Simulation summary

With r2SCAN, we obtain for the point defect Bi_Cd in cadmium silicon diphosphide chalcopyrite (1/10 substitution) a lattice constant a of 5.784 Å, a lattice constant c of 10.29 Å, a mean distance from the doped site to its 4 nearest neighbours of 2.768 Å and a change in volume per atom of 1.315 %.
Calculations on Ag substituting for Rh in ScRh2Ni in P4/mmm (1 in 16) with r2SCAN yield a density of states within about 0.4 eV of the Fermi level of 0.985 states/eV per atom.
Calculations on La3CuAl3Si2 in P-62m, No. 189 with PET-OMat-S (machine-learned potential) yield a volume of 22.0 Å³ per atom.
Calculations on the point defect Sb_Co in ε-cobalt monosilicide (x_Sb = 25%) with PBEsol+DMFT yield a largest lasting moment of a d shell in the paramagnet of 0.116 μB and a largest instantaneous moment of a d shell of 1.352 μB.
Calculations on ordered Al0.25In0.5Ga0.25Se0.5S0.5 in Cm, No. 8 with LDA (remark: doubtful: it relaxed to a cell whose proportions differ from the given one's by over 8%) yield a volume of 21.9 Å³ per atom.
Calculations on a neutral Ni-on-Fe antisite (next to 4 Co, 4 Ni and 4 Pt) in Fe2CoPt2Ni3 in P4mm (32-atom cell) with r2SCAN yield a density of states within about 0.4 eV of the Fermi level of 0.718 states/eV per atom, a spin polarisation near the Fermi level of -55.88 %, a net spin moment of the cell of 41.78 μB and a largest spin moment on one atom of 3.304 μB.
With r2SCAN, we obtain for the point defect Sn_As (next to 4 Ga) in Ga3Al2N3As2 in R3m, No. 160 (x_Sn = 25%) a density of states within about 0.4 eV of the Fermi level of 0.152 states/eV per atom.
Calculations on the point defect Nb_Pt in fcc platinum (x_Nb = 6.25%) with r2SCAN yield a density of states within about 0.4 eV of the Fermi level of 1.126 states/eV per atom.
Calculations on the point defect Sc_Cd in chalcopyrite cadmium tin diphosphide in I-42d, No. 122 (1/8 substitution) with HSE06 (remark: doubtful: the moment doesn't fit the electron count, so bands are partly filled on this k-mesh) yield a theoretical widest gap near the Fermi level of 1.235 eV, a theoretical gap between filled and empty levels of 0.000 eV, a net spin moment of the cell of 0.750 μB and a largest spin moment on one atom of 0.270 μB. As measured, undoped CdSnP2 (I-42d) has a band gap of 1.23 eV (77 K, direct, A transition, photoluminescence).
Calculations on the point defect Mn_Co in Co2AlSi2 in P-3m1, No. 164 (1/12 substitution) with r2SCAN+SOC yield a density of states within about 0.4 eV of the Fermi level of 0.430 states/eV per atom.
With r2SCAN, we obtain for a sheet of WSSe in Pmma, No. 51 (layer number N = 1) (remark: doubtful: it includes the strain energy of another functional's geometry) an energy of formation of -0.74 eV per atom.
With PBEsol, we obtain for a (100)-oriented surface of Rh3Cu in I4/mmm, No. 139 (9.3 Å thin film) a work function of 5.15 eV.
With r2SCAN, we obtain for the point defect V_Zr^× in ZrGa2Al in I-4m2, No. 119 (relative to the pure elements, supercell of 36 atoms) a defect formation energy of 3.21 eV.
Calculations on AgCr4MnSe8 in I-4m2, No. 119 with r2SCAN yield a lattice constant a of 7.542 Å and a lattice constant c of 10.65 Å.
Calculations on a (100)-oriented surface of TiPtNiZn in I-4m2, No. 119 (3.8 Å thin film) with PBEsol yield a surface energy of 2.14 J/m².
With r2SCAN, we obtain for Ca4GeTe3S2 in P1, No. 1 a hole mass (harmonic mean over directions) of 0.644 m_e, a median energy of the optical transitions of 4.771 eV and an energy of mixing from Ca4GeS5 and Ca4GeTe5 in the I4 structure of 54.52 meV/atom.
With SOGGA, we obtain for the point defect v_V^× (next to 1 Ti and 7 V) in TiV7 in R-3m, No. 166 (32-site supercell, μ_Ti at the Ti-rich limit) (remark: doubtful: it includes the strain energy of another functional's geometry) a defect formation energy of 2.41 eV.
Calculations on a (11-20)-oriented surface of V2CS in R-3m, No. 166 (6.1 Å thin film) with r2SCAN (remark: doubtful) yield a density of states within about 0.2 eV of the Fermi level of 0.558 states/eV per atom, a spin polarisation near the Fermi level of 6.61 % and a largest spin moment on one atom of 1.389 μB.
Calculations on a (11-20)-oriented surface of HfNi2As2 in P-3m1, No. 164 (7.9 Å thin film) with r2SCAN yield a surface energy of 1.34 J/m².
With r2SCAN, we obtain for the (001) surface of Zr2Sn in Pnma (9.1 Å film) a surface energy of 1.76 J/m².
Calculations on rutile (titania) with r2SCAN50 yield a theoretical widest gap near the Fermi level of 6.970 eV and a theoretical gap between filled and empty levels of 6.970 eV. Experimentally, it has a band gap of 3.05 eV (rutile).
Calculations on a (111)-oriented surface of Cu2P in Fm-3m, No. 225 (12.5 Å thin film) with r2SCAN+D3(BJ) yield a density of states within about 0.2 eV of the Fermi level of 0.424 states/eV per atom.
Calculations on the (10-10) surface of Mn2Co3Ge in P-3m1 (10.4 Å film) with GAM yield a density of states within about 0.2 eV of the Fermi level of 0.862 states/eV per atom, a spin polarisation near the Fermi level of -27.63 % and a largest spin moment on one atom of 3.871 μB.
Calculations on HfTi2VN4 in P4mm, No. 99 with r2SCAN yield a lattice constant a of 3.043 Å and a lattice constant c of 8.594 Å.